Simulation summary

crystal, symmetry, system, method, remark, calculated energy band gap [eV], measured
MgCuP, P63mc, "(10-10) surface, slab thickness = 10.2 Å", HSE06, -, 0.24, -
CsPb2F5, I4/mmm, "(100) surface, slab thickness = 4.7 Å", HSEsol, "doubtful: the cells may differ in a second way, such as a distortion that only some of them made, so their differences needn't come from the stated change", 5.75, -
Ga2SbP, Pmc21, -, PBEsol, -, 0.15, -
CsF2, I4/mmm, "(001) surface, slab thickness = 7.1 Å", r2SCAN+SOC, -, 0.00, -
Nb4V2C3, -, "(10-10) film, about 9 Å thick ({11-20} on the underlying hexagonal axes)", HISS, -, 0.00, -
orthorhombic thallium monobromide, -, -, HSE06, -, 2.72, TlBr (Pm-3m): band gap = 2.68 eV
ordered Mg0.2Zn0.8O, Immm, "(010) surface, slab thickness = 8.5 Å", HISS, -, 3.73, "Mg0.2Zn0.8O (wurtzite, P63mc): band gap = 3.58 eV (film, 300 K, UV-Vis transmittance and reflectance)"
Rh3Ga, -, "(111)-oriented slab, thickness ~13 Å, Pt replacing the outermost Ga atoms", HSE12s, -, 0.00, -